Simulation summary

- MoTe2 [P21/m]: PBE+D3(BJ) formation energy per atom -0.26 eV per atom; vs experiment: formation enthalpy -84 kJ/mol (powder, 298.15 K, quoted from O'Hare and Hope)
- NaKCl$_2$ [R$\bar{3}$m]: PET-OMat-S (machine-learned potential) formation energy per atom -2.01 eV per atom